Computed values

Task: estimate the DFT (PBEsol) result for Li2TaNbO6 [R3, #146] (remark: doubtful).
Answer: hole mass (harmonic mean over directions) 2.121 m_e

Experimentally, Mo0.5W0.5Se2 (monolayer, P63/mmc) has an optical gap of 1.57 eV (monolayer, 300 K, photoluminescence).
Task: estimate the PBE+D3(BJ) result for MoWSe4 [P-6m2, #187].
Answer: theoretical band gap 0.8 eV

Experimentally, CaHg5 (phase not stated) has a band gap of 0 eV (a metal, no gap).
Task: estimate the r2SCAN meta-GGA result for CaHg5 [F-43m, #216].
Answer: theoretical band gap 0.0 eV

Task: estimate the TPSS result for Cd2V2O7 [Fd-3m, #227] (on the lattice of Cd2Ta2O7).
Answer: mean electron mass 0.75 m_e

Task: estimate the PBE+D3 result for Al3InAs4 [P-43m, #215] (+1% uniaxial strain along [110]).
Answer: volume 25 Å³/atom

Q: What does AM05 give for a two-dimensional structure of HfTaSSe3 (+1.6% biaxial strain in its plane)?
A: The density of states within about 0.2 eV of the Fermi level is 0.354 states/eV per atom.

Q: What does DFT (PBEsol) give for beta-Si3N4 (+3.6% uniaxial strain along [1-100], other dimensions held)?
A: The hole mass (harmonic mean over directions) is 1.035 m_e, the energy relative to the unstrained cell is 16.63 meV/atom and the uniaxial stress, positive in tension is 13.84 GPa.

Task: estimate the optB88-vdW result for WReS4 [Pm].
Answer: energy of formation -0.8 eV/atom

Q: What does DFT (PBEsol) give for Ga3AlN4 [P3m1, #156] (+0.5% biaxial strain in the (0001) plane)?
A: The mean electron mass is 0.22 m_e.

Task: estimate the r²SCAN+rVV10 result for SnGe2Sb2S6 [R3m].
Answer: density of states within about 0.4 eV of the Fermi level 0.145 states/eV per atom

Experimentally, Sb2Te3 (alpha, rhombohedral, R-3m) at ambient pressure has a bulk modulus of 36.1 GPa (powder, equation of state from earlier experiments).
Task: estimate the PBE+D3(BJ) result for Sb2Te3 [R-3m] (at 4.5 GPa).
Answer: bulk modulus 66 GPa

Task: estimate the DFT (PBEsol) result for MoReTe4 [P-6m2, #187] (remark: doubtful: it includes the strain energy of another functional's geometry).
Answer: energy of formation 0.0 eV/atom

Task: estimate the SevenNet-0 (machine-learned potential) result for ZrGe2SiO8 [P1, #1].
Answer: energy of formation -2.3 eV/atom

Task: estimate the PET-OMAD-S (machine-learned potential) result for a two-dimensional structure of BiSbSeTe2.
Answer: energy of formation -0.2 eV/atom

Experimentally, MgTe (P63mc) has a volume of 32.42 Å³/atom (diffraction).
Q: What does MS2 give for B8 MgTe?
A: The volume is 26 Å³/atom.

Q: What does PBE+U give for Sr4IrNiO8 [Cmmm]?
A: The volume is 14 Å³/atom.

Task: estimate the DFT (PBE) result for OsBC [P-6m2, #187] (on the lattice of MnBC).
Answer: density of states within about 0.2 eV of the Fermi level 0.688 states/eV per atom and mean Fermi velocity 4.589 10⁵ m/s

Task: estimate the rev-vdW-DF2 result for W2SbP2 [P63/mmc, #194].
Answer: energy of formation 0.2 eV/atom

Task: estimate the DFT (PBE) result for SrGaAl2Si [P-3m1, #164] (-2% uniaxial strain along [1-100]).
Answer: density of states within about 0.2 eV of the Fermi level 0.284 states/eV per atom, energy relative to the unstrained cell 1.500 meV/atom and uniaxial stress, positive in tension -1.053 GPa

Task: estimate the DFT (PBE) result for PtNi3Ti2Si2 [Pm, #6] (+1.2% uniaxial strain along [001]).
Answer: lattice constant a 4.720 Å, lattice constant b 4.049 Å, lattice constant c 5.572 Å, density 8.208 g/cm³, mean distance to the nearest neighbour 2.446 Å and shortest distance from Pt to its first shell of neighbours 2.441 Å

Task: estimate the B3LYP result for Pb2TiSnO6 [Pmm2, #25] (+1% biaxial strain in the (001) plane, other dimensions held).
Answer: theoretical band gap 3.3 eV

Task: estimate the HSE06@PBE result for Sn2SSe3 [P-3m1, #164].
Answer: theoretical smallest direct gap 1.639 eV

Task: estimate the PET-OMAD-S (machine-learned potential) result for Cs [Im-3m] (-1.6% uniaxial strain along [001]).
Answer: energy relative to the unstrained cell -0.089 meV/atom and uniaxial stress, positive in tension 0.128 GPa

Task: estimate the PBE+D3(BJ) result for W2Mo2S3Te5 [Pm, #6] (-0.75% uniaxial strain along [100]).
Answer: volume 22 Å³/atom